Task: estimate the r2SCAN meta-GGA result for Ca4AgIn12 in No. 229.
Answer: magnetic moment 0.0 μB/atom

Task: estimate the r2SCAN meta-GGA result for the (01-1) surface of Ni3Pt2 in No. 2.
Answer: adsorption energy of O by r2SCAN 0.091 eV

Task: estimate the r2SCAN meta-GGA result for CaAg5In7 in No. 44.
Answer: mean energy of a set of vacancies 0.17 eV

Task: estimate the r2SCAN meta-GGA result for Ti3GaN in No. 63.
Answer: formation energy -1.2 eV/atom

Task: estimate the r2SCAN meta-GGA result for NiPd4Al in No. 65.
Answer: volume 14 Å³/atom

Q: What does r2SCAN meta-GGA give for Y3InN2 in No. 194?
A: The formation energy is -1.5 eV/atom.

Q: What does HSE06 hybrid DFT give for Na2Sn4O9 in No. 165?
A: The magnetic moment is 0.0 μB/atom.

Task: estimate the r2SCAN meta-GGA result for Zr3TiO8 in No. 121.
Answer: formation energy -3.6 eV/atom

Q: What does r2SCAN meta-GGA give for Ga8RuTa7F48 in No. 1?
A: The bulk modulus is 9 GPa.

Task: estimate the HSE06 hybrid DFT result for α-zinc metaphosphate.
Answer: calculated least direct gap 7.13 eV

Q: What does r2SCAN+rVV10 give for FeCd15Sn16As24P8 in No. 1?
A: The bulk modulus is 60 GPa.

Task: estimate the r2SCAN meta-GGA result for Mn in an interstitial position in alpha-strontium metasilicate.
Answer: binding energy of one added Mn atom -4.24 eV, volume that one added Mn atom takes up 11.6 Å³ and change of the cell's net moment with one Mn atom added 5 μB

Task: estimate the r2SCAN+rVV10 result for MgBeSi2P4 in No. 5.
Answer: shear modulus 52 GPa and Young's modulus 132 GPa

Q: What does r2SCAN meta-GGA give for Mg3CdSe4 in No. 31?
A: The bulk modulus is 50 GPa.

Q: What does r2SCAN meta-GGA give for MgTiGa2 in No. 123?
A: The formation energy is -0.4 eV/atom.

Q: What does HSE06 hybrid DFT give for SrGa2Te4 in I422?
A: The calculated band gap is 1.1 eV.
In experiments on SrGa2Te4 (I4/mcm), the band gap is 0.93 eV (powder, 295 K, diffuse reflectance).

Task: estimate the r2SCAN+rVV10 result for the (01-12) surface of calcium cyanamide in No. 166.
Answer: surface energy 0.6 J/m2

Task: estimate the r2SCAN meta-GGA result for the (010) surface of Ag2HgSnTe3S in Cm.
Answer: adsorption energy of whole CH4 in r2SCAN -0.12 eV

Q: What does HSE06 hybrid DFT give for Ga3AlO6 in Cm?
A: The calculated least direct gap is 4.65 eV, the calculated band gap with spin-orbit coupling is 4.61 eV, the density is 5.41 g/cm³ and the energy above competing phases is 5 meV/atom.
As measured, Al0.5Ga1.5O3 (alloy, monoclinic beta, C2/m) has a band gap of 5.15 eV (film, XPS energy loss onset).

Task: estimate the r2SCAN meta-GGA result for the (201) surface of BaRh3Sb2 in No. 12.
Answer: work function 2.3 eV

Q: What does HSE06 hybrid DFT give for Tm2(SO4)3 in No. 60 (remark: 4f levels left out)?
A: The calculated band gap is 7.8 eV.

Q: What does HSE06 hybrid DFT give for Sr11Lu24MgO48 in No. 44?
A: The calculated band gap is 4.8 eV.

Task: estimate the r2SCAN meta-GGA result for Fe64GeSi63 in No. 221 (spin polarization neglected).
Answer: density 6.92 g/cm³, cohesive energy 4.92 eV/atom and states at Fermi level 0.128 per eV per atom

Q: What does r2SCAN meta-GGA give for the (100) surface of indium tellurate in No. 136?
A: The surface energy is 1.3 J/m2.